Calculated properties

| Formula | Symmetry | Case | observed | Theory | Remark | Result |
|---|---|---|---|---|---|---|
| CaPdO3 | Cmcm | - | - | r2SCAN meta-GGA | - | volume per atom 11.2 A^3/atom |
| BiHg3SeS3Br | Pm | - | - | r2SCAN+rVV10 | - | E_form -0.32 eV atom⁻¹ |
| WC-type MoN | P-6m2 | - | MoN (P63mc): volume 10.01 Å³/atom (diffraction); MoN (phase not stated): formation enthalpy -70 kJ/mol | the learned potential PET-MAD, at its own relaxed structure and not DFT's | - | equilibrium volume predicted by a machine-learned interatomic potential 10.10 A^3/atom; E_f (MLIP energies, MLIP-relaxed geometries) -0.406 eV atom⁻¹; machine-learned force field energy above the hull of competing phases at MLFF-optimised geometries 122 meV/atom |
| bismuth(III) oxide | P62 | - | Bi2O3 (phase not stated): band gap 2.8 eV (n-type electrode) | DD-RSH-CAM with spin-orbit coupling | - | calculated bandgap 3.82 eV |
| Mo4Ir5Ge | P21 | - | - | r2SCAN meta-GGA | - | crystal density 15.73 g/cm3; energy relative to the most stable decomposition products 50 meV/atom; cohesive energy per atom 6.50 eV atom⁻¹; N(E_F) 0.58 per eV per atom |
| LiAgFe2Te4 | I-4 | (001) surface | - | r2SCAN+rVV10 | - | surface energy 0.43 J/m² |
| Cd4O3Te | P-43m | (311) surface | - | r2SCAN meta-GGA | - | surface energy 0.40 J/m² |
| Ba4Sb2Se | I-42d | (100) surface | - | r2SCAN+rVV10 | - | surface energy 0.58 J/m² |
| Mn3Rh4Ge | R-3m | - | - | r2SCAN meta-GGA | - | E_form -0.35 eV atom⁻¹ |
| Cu2SnO5 | P21/c | - | - | r2SCAN+rVV10 | - | volume per atom 10.3 A^3/atom |
| Li2CaTi3Sb2Te3 | R3m | - | - | r2SCAN meta-GGA | - | crystal density 5.11 g/cm3; energy relative to the most stable decomposition products 93 meV/atom; cohesive energy per atom 3.78 eV atom⁻¹; N(E_F) 0.12 per eV per atom |
| CaCuMgVSe4 | P21/m | - | - | r2SCAN meta-GGA | - | crystal density 4.63 g/cm3; energy relative to the most stable decomposition products 119 meV/atom; cohesive energy per atom 4.01 eV atom⁻¹ |
| Mn3CuPo4 | P4/nmm | - | - | r2SCAN meta-GGA | - | volume per atom 30.8 A^3/atom |
| LiPt2Al | P4/mmm | - | - | r2SCAN meta-GGA | - | shear modulus G 79 GPa; modulus of elasticity in tension 204 GPa |
| YIn3O3 | P6/mmm | - | - | r2SCAN meta-GGA | - | volume per atom 22.0 A^3/atom |
| Li2Pd(OH)6 | P-3 | - | - | r2SCAN+rVV10 | - | K_0 51 GPa |
| Ba3Sc2P4 | Pnma | - | - | r2SCAN meta-GGA | - | calculated bandgap 1.56 eV |
| Al2IrO6 | P42/mnm | - | - | r2SCAN meta-GGA | - | shear modulus G 129 GPa; modulus of elasticity in tension 329 GPa |
| Au3AlO4 | Cmmm | - | - | derived from AFQMC on cohesion (with the RPA's size correction) | - | electron correlation contribution to the cohesive energy 2.28 eV atom⁻¹ |
| Ba3Ti2S6 | I4/mmm | - | - | HSE06 hybrid DFT | - | maximum atomic magnetic moment μ_max 0.75 Bohr magnetons; magnetic polarization J 0.00 T; magnetic energy difference ΔE = E_other − E_FM (lowest-energy other order) -22 meV per magnetic atom |
| U2Os3Si | P63/mmc | (0001) surface | - | r2SCAN meta-GGA | - | work function Φ 3.20 eV |
| In2Hf2(Se2)(P2Se6)Se4 | P-1 | - | - | r2SCAN+rVV10 | - | E_form -0.65 eV atom⁻¹ |
| ZrNb3Fe8 | I-42d | - | - | r2SCAN meta-GGA | - | maximum atomic magnetic moment μ_max 2.50 Bohr magnetons; magnetic polarization J 1.16 T; absolute spin polarisation at the Fermi level 26 %; magnetic energy difference ΔE = E_other − E_FM (lowest-energy other order) 52 meV per magnetic atom |
| PtAuO4 | R-3m | - | - | r2SCAN meta-GGA | the magnetic order is undecided | net spin moment 0.17 Bohr magnetons per atom |